Calculated properties

* Cr3TaCN3 (P3m1), (11-20) surface, 5.5 Å film: PBEsol (remark: doubtful) work function 4.19 eV
* rock-salt SSc, (110)-oriented surface, 7.3 Å thin film: PBEsol work function 3.22 eV
* Se2V (P-3m1), sheet, number of layers: 4: PBE+D3(BJ) work function 5.01 eV [experimental value: Se2V (P-3m1): work function = 5 eV (film, 1 layer, 300 K, synchrotron photoemission)]
* TaW2, (001) film, about 14 Å thick ({110} on the underlying cubic axes), with Re for the outermost W: PBEsol work function 4.75 eV
* Sn2W (P6222), (0001)-oriented surface, 5.0 Å thin film: PBEsol work function 4.30 eV
* AlCCrTi (P-3m1), (10-10)-oriented surface, 7.7 Å thin film: PBEsol (remark: doubtful) work function 3.73 eV
* CoRuSi2 (P4/mmm), (110)-oriented surface, 8.1 Å thin film: WC work function 4.77 eV
* WIrO4 (P-421m), (100) surface, 6.9 Å film: PBEsol work function 5.21 eV